Calculated properties

Within rev-vdW-DF2, Ga<sub>2</sub>SeTe<sub>2</sub> (R-3m) is found to have an energy of formation of -0.22 eV per atom.
AlLaPAs (Pmm2) was studied in PBEsol, where its volume equals 28.0 Å³ per atom.
Within PBE, ordered In<sub>0.5</sub>Sc<sub>0.5</sub>N (R3m) is found to have a hole mass (harmonic mean over directions) of 0.931 m_e.
When Na (bcc, Im-3m) is measured, the density is 0.97 g/cm³. Within PBEsol, Na (I4/mmm) is found to have a density of 1.052 g/cm³, a mean distance to the nearest neighbour of 3.612 Å, a lattice constant a of 4.178 Å, a lattice constant c of 4.158 Å and a mean distance from the Na site to its 10 nearest neighbours of 3.721 Å.
YSc3Ga2N6 (Pmm2) was studied in PET-MAD-S 1.6+D3(BJ) (machine-learned potential), where its energy of formation equals -1.50 eV per atom.
As measured, ZrBaO3 (Pm-3m) has a Poisson's ratio of 0.31 and a Debye temperature of 544 K (from elastic constants, ultrasonic pulse echo). cubic ZrBaO<sub>3</sub> (Pm-3m) was studied in PBEsol, where its Poisson's ratio (Hill average) equals 0.250, its longitudinal speed of sound in a polycrystal equals 6.849 km/s, its transverse speed of sound in a polycrystal equals 3.957 km/s and its elastic Debye temperature equals 534.7 K.
iridium cobalt nickel silicide (IrCoNi<sub>2</sub>Si<sub>4</sub>) (Pm) (+3% (001) biaxial strain) was studied in r²SCAN, where its density of states within about 0.2 eV of the Fermi level equals 0.343 states/eV per atom.
In experiments on NaAuTe (P63/mmc), the volume is 25.54 Å³/atom (diffraction). sodium gold telluride (NaAuTe) (P4/nmm) was studied in PBE, where its volume equals 25.9 Å³ per atom.
titanium tin sulfide (TiSnS<sub>4</sub>) (P-3m1) was studied in PBE+D3(BJ) (remark: without LO-TO splitting), where its top optical phonon equals 372 cm⁻¹.
In experiments on ZrO2 (phase not stated) at ambient pressure, the size of the birefringence is 0.07. In experiments on ZrO2 (tetragonal, P42/nmc), the refractive index is 2.05 (film, visible region, approximate). In experiments on ZrO2 (tetragonal, P42/nmc) at ambient pressure, the electronic permittivity is 4.9 (average over directions). Within LDA, ZrO2 (P42/nmc) (at 6 GPa) is found to have a lowest optical phonon at the zone centre (negative if imaginary) of 153.2 cm⁻¹, a mean electronic relative permittivity of 5.629, a long-wavelength refractive index (mean over directions) of 2.373 and a birefringence (extraordinary less ordinary index) of -0.086.
CoPdSi2 (P4/mmm) was studied in r²SCAN (remark: doubtful: it includes the strain energy of another functional's geometry), where its energy of formation equals -0.20 eV per atom.
Within WC, ordered Ga<sub>0.5</sub>Al<sub>0.5</sub>Sb (P3m1) (remark: doubtful: the gap is so narrow that the bands may be crossed or inverted) is found to have a computed band gap of 0.12 eV.
Within LDA, lanthanum scandium aluminum oxide (La<sub>2</sub>ScAlO<sub>6</sub>) (P4/mmm) (at 3 GPa) is found to have a volume of 11.5 Å³ per atom.
Pb<sub>2</sub>F<sub>2</sub>ClBr (P4mm) was studied in PBE, where its computed band gap equals 3.02 eV.
A 2D form of SiP (in-plane ε<sub>xx</sub> = ε<sub>yy</sub> = +1%) was studied in PBEsol, where its mean electron mass equals 0.26 electron masses.
Within PBEsol, a 2D form of Au<sub>2</sub>FeSiS<sub>4</sub> is found to have an electron affinity of 4.41 eV.
NiPb<sub>2</sub>Se<sub>2</sub>Te (P3m1) was studied in MACE-MPA-0 (machine-learned potential) (remark: doubtful: it relaxed to a cell whose proportions differ from the given one's by over 8%), where its shear modulus (Hill average) equals 19.05 GPa, its Young's modulus (Hill average) equals 50.85 GPa, its elastic constant C11 equals 69.21 GPa, its elastic constant C12 equals 32.39 GPa, its elastic constant C13 equals 47.23 GPa and its elastic constant C33 equals 75.42 GPa.
ordered Al<sub>0.5</sub>In<sub>1.5</sub>O<sub>3</sub> (R3) (-2.4% (11-20) biaxial strain) was studied in SevenNet-l3i5 (machine-learned potential), where its volume equals 11.6 Å³ per atom.
Within MACE-MPA-0 (machine-learned potential), intermetallic Ni<sub>3</sub>Au<sub>3</sub>Sn<sub>2</sub> (R-3m) (+1% (10-10) biaxial strain) is found to have a volume of 17.0 Å³ per atom.
vanadium ruthenium cobalt silicide (V<sub>2</sub>RuCoSi<sub>2</sub>) (R-3m) (-0.5% (0001) biaxial strain) was studied in PBE, where its computed band gap equals 0.00 eV.
Within LDA, intermetallic VFe<sub>2</sub>Al (Fm-3m) (remark: without LO-TO splitting) is found to have a top optical phonon of 395 cm⁻¹.
GdKSiS<sub>4</sub> (P2<sub>1</sub>/m) was studied in PBE+U, where its lattice constant a equals 6.471 Å, its lattice constant b equals 6.627 Å, its lattice constant c equals 8.752 Å and its β of the conventional cell equals 107.1 °.
cadmium manganese sulfide (CdMnS<sub>2</sub>) (P3m1) was studied in r²SCAN (remark: not the ground state), where its largest spin moment on one atom equals 4.314 μB.
Within r²SCAN, SnSiC2 (P63mc) is found to have a hole mass (harmonic mean over directions) of 0.503 m_e.
A sheet of WMoS4 (+0.5% biaxial strain in its plane) was studied in PBE, where its lowest optical phonon at the zone centre (negative if imaginary) equals 139.7 cm⁻¹.
Within PBE+D3, B<sub>2</sub>NP (P-6m2) (at 3 GPa) is found to have a volume of 11.6 Å³ per atom.
CdSiSb<sub>2</sub> (P3m1) (at the lattice parameters of CdSiBi<sub>2</sub>) was studied in PBE, where its density of states within about 0.2 eV of the Fermi level equals 0.436 states/eV per atom and its mean Fermi velocity equals 3.601 10⁵ m/s.
magnesium cadmium tungsten telluride (Mg<sub>2</sub>CdWTe<sub>6</sub>) (I4/m) was studied in PBE (remark: doubtful: it includes the strain energy of another functional's geometry), where its energy of formation equals 0.08 eV per atom.
Within PBE+D3(BJ), ordered W<sub>0.5</sub>Mo<sub>0.5</sub>Se<sub>1.75</sub>Te<sub>0.25</sub> (Pm) is found to have a lattice constant a of 5.721 Å, a lattice constant b of 3.307 Å, a lattice constant c of 12.92 Å, a density of 8.422 g/cm³, a mean distance to the nearest neighbour of 2.548 Å and a β of the conventional cell of 90.02 °.
aluminum scandium oxide (AlSc<sub>3</sub>O<sub>6</sub>) (Cm) was studied in PBEsol, where its computed band gap equals 3.65 eV.
lead zirconium ruthenium oxide (Pb<sub>2</sub>ZrRuO<sub>6</sub>) (I4mm) was studied in PBEsol, where its volume equals 13.1 Å³ per atom.
TaW<sub>3</sub>GeSi<sub>7</sub> (Imm2) was studied in revPBE, where its computed band gap equals 0.00 eV.